Simulation summary

r²SCAN run on monoclinic NiPd2Au2 [C2/m, no. 12] finished: average volume per atom = 15 Å^3/atom
r²SCAN run on orthorhombic YAl3S6 [Ibam, no. 72] finished: average volume per atom = 25 Å^3/atom
r2SCAN+rVV10 run on tetragonal AgNi2N4F5 [I4/mmm, no. 139] finished: incompressibility = 26 GPa
r²SCAN run on Mo9Si [P4/m], no spin finished: calculated E_gap = 0.0 eV
r²SCAN run on tetragonal CuGeTe2 [I-42d, no. 122] finished: magnetic moment per atom = 0.0 μ_B/atom
r²SCAN run on tetragonal MnFe4Ga3 [I4/mmm, no. 139] finished: magnetic moment per atom = 0.0 μ_B/atom
r²SCAN run on MnB3 [P-6m2] finished: formation energy per atom = -0.2 eV/atom
r2SCAN+U run on monoclinic LuFe2O4 [P2/m, no. 10] finished: calculated smallest valence-to-conduction band separation at the same k-point = 1.33 eV [experiment: LuFe2O4 (R-3m): band gap = 0.5 eV (optical spectroscopy)]
r2SCAN+rVV10 run on monoclinic YNi4PSe4 [C2/m, no. 12] finished: average volume per atom = 18 Å^3/atom
r2SCAN+rVV10 run on AuSbS3 [P21/m] finished: crystallographic density D_x = 6.09 g/cc, energy relative to the most stable decomposition products = 20 meV per atom, atomisation energy per atom = 3.34 eV/atom
r²SCAN run on SrCoSc2S6 [Pnma] finished: crystallographic density D_x = 3.48 g/cc, energy relative to the most stable decomposition products = 193 meV per atom, atomisation energy per atom = 4.79 eV/atom, electronic DOS g(E_F) = 0.30 per eV per atom
PBEsol+DMFT at 600 K, paramagnetic run on Ti6V6N11 [C2/m], double counting: following, bands: pbesol, kelvin: 600 finished: calculated paramagnetic-phase band gap from dynamical mean-field theory = 0.0 eV